Simulation summary

## full-Heusler AlFeCo2, under uniaxial strain of +0.75% in the [111] direction
optB88-vdW results
density of states within about 0.2 eV of the Fermi level: 0.286 states/eV per atom
mean Fermi velocity: 5.928 10⁵ m/s
spin polarisation near the Fermi level: 49.80 %
largest spin moment on one atom: 2.698 μB
energy relative to the unstrained cell: 0.606 meV/atom
uniaxial stress, positive in tension: 2.343 GPa
measured: CoFe0.5Al0.5 (Pm-3m): ordered moment = 2.68 μB (film, 10 nm, for Fe, 300 K, XMCD sum rules)

## CoAu2Ba2O2Se2 (I4/mmm, no. 139), same cell size and shape as Ba2Ag2CoO2Se2
rVV10 results
density of states within about 0.2 eV of the Fermi level: 0.491 states/eV per atom
spin polarisation near the Fermi level: -70.13 %
largest spin moment on one atom: 1.943 μB

## Al4CuMo (R-3m, no. 166)
r²SCAN results
density of states within about 0.2 eV of the Fermi level: 0.453 states/eV per atom
Drude plasma energy (mean over directions): 3.915 eV
Drude plasma energy (in the basal plane): 3.966 eV
Drude plasma energy (along c): 3.813 eV
resistivity times mean free path, ρλ (mean over directions): 15.77 10⁻¹⁶ Ω m²
resistivity times mean free path, ρλ (in the basal plane): 15.91 10⁻¹⁶ Ω m²

## InGa3NAs3 (Pm), +3% biaxial strain in the (010) plane
AM05 results
density of states within about 0.2 eV of the Fermi level: 0.082 states/eV per atom

## AlBAsSb (Pmm2), +1.5% uniaxial strain along [001]
HSE06 results
density of states within about 0.2 eV of the Fermi level: 0.012 states/eV per atom

## SrLaCu2As2 (P-3m1)
LDA results
density of states within about 0.2 eV of the Fermi level: 0.355 states/eV per atom

## BaRh2Zn (R-3m)
LDA results
density of states within about 0.2 eV of the Fermi level: 0.727 states/eV per atom
mean Fermi velocity: 2.019 10⁵ m/s

## TaMo2TiSi4 (Pmm2, no. 25)
PBEsol results
density of states within about 0.2 eV of the Fermi level: 0.473 states/eV per atom
shear modulus (Hill average): 64.70 GPa
Young's modulus (Hill average): 174.3 GPa
Poisson's ratio (Hill average): 0.347
longitudinal speed of sound in a polycrystal: 6.049 km/s
transverse speed of sound in a polycrystal: 2.925 km/s

## NiPtFe (I4mm, no. 107)
PBEsol+SOC results
density of states within about 0.2 eV of the Fermi level: 0.847 states/eV per atom
largest spin moment on one atom: 2.745 μB
largest orbital moment on one atom, in size: 0.058 μB

## Sb3Al2P3As2 (Imm2)
LDA results
density of states within about 0.2 eV of the Fermi level: 0.308 states/eV per atom

## SnRh2Li (Fm-3m, no. 225)
r²SCAN results
density of states within about 0.2 eV of the Fermi level: 0.293 states/eV per atom
mean Fermi velocity: 7.736 10⁵ m/s

## θ-CuAl2 (I4/mcm, no. 140)
TM results
density of states within about 0.2 eV of the Fermi level: 0.336 states/eV per atom

## PdPt2Ge (Fmmm, no. 69), same cell size and shape as Pt2NiGe
PBEsol results
remark: doubtful: the average over energy may be far from the value at the Fermi level itself, and can even change the other way
density of states within about 0.2 eV of the Fermi level: 0.245 states/eV per atom

## CrTi2 (Cmcm, no. 63), (001)-plane biaxial strain: -1%
LAK results
density of states within about 0.2 eV of the Fermi level: 1.218 states/eV per atom

## FeTa2 (P-3m1, no. 164), pressurized to 2.5 GPa
HSE06 results
density of states within about 0.2 eV of the Fermi level: 0.269 states/eV per atom

## AlGaCu (P4/nmm, no. 129)
r2SCAN+SOC results
density of states within about 0.2 eV of the Fermi level: 0.266 states/eV per atom

## Mo3V (Fm-3m, no. 225)
vdW-DF2 results
density of states within about 0.2 eV of the Fermi level: 0.611 states/eV per atom
mean Fermi velocity: 5.983 10⁵ m/s

## Al4Cu2Rh (Cmmm, no. 65)
rSCAN results
density of states within about 0.2 eV of the Fermi level: 0.235 states/eV per atom

## Hf2Ta3Pt (R-3m)
rev-vdW-DF2 results
density of states within about 0.2 eV of the Fermi level: 0.698 states/eV per atom

## InRu3Ta2 (P4/mmm, no. 123)
HISS+SOC results
density of states within about 0.2 eV of the Fermi level: 0.449 states/eV per atom

## Fe3Al (Fm-3m)
WC results
density of states within about 0.2 eV of the Fermi level: 0.960 states/eV per atom
mean Fermi velocity: 2.414 10⁵ m/s
spin polarisation near the Fermi level: -49.49 %
largest spin moment on one atom: 2.414 μB
measured: ordered moment = 1.46 μB (D03, for Fe, 298 K, A site, neutron diffraction)

## cubic perovskite MoBaO3, (001)-plane biaxial strain: +2.4%
r²SCAN results
density of states within about 0.2 eV of the Fermi level: 0.409 states/eV per atom
mean in-plane stress, positive in tension: 7.626 GPa

## TiLuN2 (R-3m, no. 166)
PBEsol results
density of states within about 0.2 eV of the Fermi level: 0.323 states/eV per atom
mean Fermi velocity: 5.885 10⁵ m/s
shear modulus (Hill average): 176.5 GPa
Young's modulus (Hill average): 424.4 GPa
elastic constant C11: 456.6 GPa
elastic constant C12: 117.4 GPa

## Co2LuGe2 (I4/mmm, no. 139), +3% [001] uniaxial strain, lateral dimensions fixed
SCAN results
density of states within about 0.2 eV of the Fermi level: 0.378 states/eV per atom

## In3AgRh2 (P4/mmm, no. 123)
PBEsol results
density of states within about 0.2 eV of the Fermi level: 0.433 states/eV per atom
shear modulus (Hill average): 31.22 GPa
Young's modulus (Hill average): 86.58 GPa
elastic constant C11: 169.5 GPa
elastic constant C12: 104.5 GPa
elastic constant C13: 120.6 GPa

## Ta4C2PS (P-6m2, no. 187), same cell size and shape as V4C2PS
HSEsol results
density of states within about 0.2 eV of the Fermi level: 0.283 states/eV per atom

## In5Al (C2/m), on the lattice of In5Sn
BEEF-vdW results
density of states within about 0.2 eV of the Fermi level: 0.461 states/eV per atom

## Mn2Ge (P63/mmc), +4.5% shear strain between [0001] and [11-20]
PBEsol results
density of states within about 0.2 eV of the Fermi level: 0.939 states/eV per atom
spin polarisation near the Fermi level: -18.25 %
largest spin moment on one atom: 2.148 μB
energy relative to the unstrained cell: 2.390 meV/atom
shear stress: 1.481 GPa

## CaLu2AlO (P4/mmm)
LAK results
density of states within about 0.2 eV of the Fermi level: 0.466 states/eV per atom

## GaRh2Ta (I4/mmm, no. 139), same cell size and shape as HfRh2Ga
LAK results
density of states within about 0.2 eV of the Fermi level: 0.588 states/eV per atom
mean Fermi velocity: 2.866 10⁵ m/s

## Fe6Ga2C (P4/mmm)
r²SCAN results
density of states within about 0.2 eV of the Fermi level: 0.599 states/eV per atom
spin polarisation near the Fermi level: -31.21 %
largest spin moment on one atom: 2.755 μB

## iron thiochromite (FeCr2S4) (C2/m, no. 12), pressurized to 6 GPa
LDA results
density of states within about 0.2 eV of the Fermi level: 0.574 states/eV per atom